Within PBEsol, the (110) surface plane of europium hexaboride (EuB₆) in No. 221 (film thickness 11.7 Å) is found to have a largest spin moment on one atom of 6.638 μB.

nickelous bromide (NiBr₂) in No. 166 was studied in PBE+D3(BJ), where its largest spin moment on one atom equals 1.367 μB. In experiments on it, the ordered moment is 2 μB (for Ni).

An Inᵢ[0] center in InAlO₃ in No. 160 (35 atoms per supercell) was studied in r²SCAN, where its largest spin moment on one atom equals 0.065 μB.

Within BLYP, C15b HfNi₅ is found to have a largest spin moment on one atom of 0.034 μB.

N substituting for O in RbTlO in P4/nmm (1 in 8) was studied in PBE+D4, where its largest spin moment on one atom equals 0.796 μB.

A V_Zn[0] center in defect chalcopyrite zinc indium selenide (35-atom supercell at -1% (001) epitaxial strain) was studied in r²SCAN, where its largest spin moment on one atom equals 0.237 μB.

Within SCAN, chromous fluoride (CrF₂) in No. 14 is found to have a largest spin moment on one atom of 3.752 μB. Experimentally, it has an ordered moment of 3.96 μB (for Cr, 4.2 K).

Within rev-vdW-DF2, a neutral N vacancy (site 7 of 8) in ScB7N8 in Cm (48-atom cell) is found to have a largest spin moment on one atom of 0.087 μB.